| Compound | Space group | Case | Theory | Remark | Result | measured |
|---|---|---|---|---|---|---|
| cubic SrTcO$_3$ | - | double counting: following, kelvin: 600 | r2SCAN+DMFT at 600 K | - | magnetic-ion PDOS normalized to the total DOS at the poorer DMFT gap edge (0 when the gap is absent or determined by a wide band) 73 % | - |
| Ti$_2$MoCu | P4/nmm, tetragonal | - | r2SCAN | - | E$_f$ -0.1 eV per atom | - |
| Lu$_2$Br$_5$F | C2, monoclinic | temperature: 300 | Boltzmann equation in PET-MAD, on a structure that the potential relaxed and DFT didn't | - | κ$_C$/(κ$_P$ + κ$_C$) at 300 K (phonon BTE, ML potential) 14.16 %; 4ph share of the total scattering rate of heat-carrying phonons at 300 K (phonon BTE with an ML potential) 21.9 %; MFP below which phonons contribute 50% of κ$_{lat}$ at 300 K (ML potential, BTE) 29.4 nm; BTE-calculated a-axis lattice thermal conductivity κ$_L$ at T = 300 K using a machine learning potential (MLP) 0.64 W m⁻¹ K⁻¹; κ$_{ph}$,b (300 K, MLIP + BTE) 0.54 W m⁻¹ K⁻¹; c-axis κ$_{lat}$ at 300 K from Boltzmann transport with a machine-learned force field 0.58 W m⁻¹ K⁻¹ | - |
| Ag2MgSiTe4 | I-42m | temperature: 300 | Boltzmann equation in PBEsol | - | directionally averaged lattice thermal conductivity κ$_l$ at 300 K from the phonon BTE with PBEsol force constants 1.09 W m⁻¹ K⁻¹; phonon thermal conductivity κ$_{ph}$ in the direction where it is lowest, from the Boltzmann equation with the PBEsol functional at 300 K 0.85 W m⁻¹ K⁻¹; max/min anisotropy ratio of κ$_{lat}$ at 300 K from Boltzmann transport calculations using the PBEsol functional 1.43; average fractional linewidth Γ/ω at T = 300 K from the phonon BTE with PBEsol force constants 3.73 %; relative contribution of phonon coherences to the lattice thermal conductivity at 300 K (BTE, PBEsol) 8.25 % | - |
| SmBiAl$_2$Mo$_2$O$_{12}$ | Pc, monoclinic | - | HSE06 | - | lattice thermal conductivity along the a axis at 300 K from the Boltzmann transport equation with HSE06 2.72 W m⁻¹ K⁻¹; phononic thermal conductivity κ$_{ph}$ parallel to the crystallographic b axis at 300 K from the BTE at the HSE06 level 2.88 W m⁻¹ K⁻¹; κ$_L$ along c at 300 K (HSE06, phonon BTE) 3.61 W m⁻¹ K⁻¹; Λ at κ$_{cum}$/κ$_L$ = 0.5 (HSE06 phonon BTE, 300 K) 44.4 nm; average isotopically pure lattice thermal conductivity at 300 K (BTE, HSE06) 3.09 W m⁻¹ K⁻¹; relative contribution of four-phonon processes to the scattering of heat-carrying modes at 300 K, from the Boltzmann transport equation with HSE06 4.8 % | - |
| Hf5B2CTe2 | R-3m | - | r2SCAN | - | shear modulus of elasticity 90 GPa; Young modulus 224 GPa | - |
| NaAsTeO6 | P321 | - | r2SCAN+rVV10 | - | bulk modulus B 137 GPa | - |
| MgGa2N2 | R-3m | - | r2SCAN | - | shear modulus of elasticity 108 GPa; Young modulus 262 GPa | - |
| InGaTe$_5$ | I-4, tetragonal | temperature: 600, bands: hse06, carriers: electrons, doping: 19 | AMSET without the carriers' screening of phonons (r2SCAN's bands fitted to HSE06's, with spin-orbit coupling) | - | S (AMSET, n$_e$ = 10¹⁹ cm⁻³, T = 600 K) -381 μV/K; peak n-type thermoelectric power factor S²σ at 600 K from AMSET 33.0 μW/(cm K²); (S²σ)_max along the best-performing axis (n-type, T = 600 K, AMSET) 47.7 μW/(cm K²); n-type power factor anisotropy at 600 K (AMSET, best-axis peak over worst-axis value at the same doping) 1.9; maximum figure of merit zT under electron doping at 600 K using an assumed lattice thermal conductivity 1.13 | - |
| Li$_2$MgGeO$_4$ | Pmn2$_1$, orthorhombic | - | r2SCAN | - | calculated electronic band gap 4.7 eV | band gap 5.47 eV (orthorhombic Pmn2_1, powder, 300 K, diffuse reflectance spectroscopy) |
| In3Se4 | C2/m | - | r2SCAN+rVV10, from the Fermi surface | - | ⟨ħω_p⟩ 3.58 eV | - |
| LuRuSi3 | Cmmm | - | r2SCAN | - | crystal density 6.92 g/cc; energy relative to competing phases 111 meV/atom; cohesion energy 5.50 eV per atom; electronic density of states at the Fermi level N(E$_F$) 0.51 per eV per atom | - |
| Ni$_2$AlSi$_3$ | I-42d, tetragonal | - | phonons alone in r2SCAN, at 300 K | - | electron mean free path λ at 300 K (r2SCAN, with any SOC correction) 27.7 nm; electron-phonon resistivity ρ$_e$-ph at T = 300 K 5.52 μΩ-cm | - |
| ReMn2B | Cmcm | - | r2SCAN | - | shear modulus of elasticity 136 GPa; Young modulus 333 GPa | - |
| AgAu$_4$I$_5$ | C2, monoclinic | - | r2SCAN | - | total magnetic moment per atom 0.0 Bohr magnetons per atom | - |
| Na2W2O7 | Cmce | - | r2SCAN | without LO-TO splitting | maximum zone-center phonon frequency (no LO-TO splitting) 985 cm-1 | - |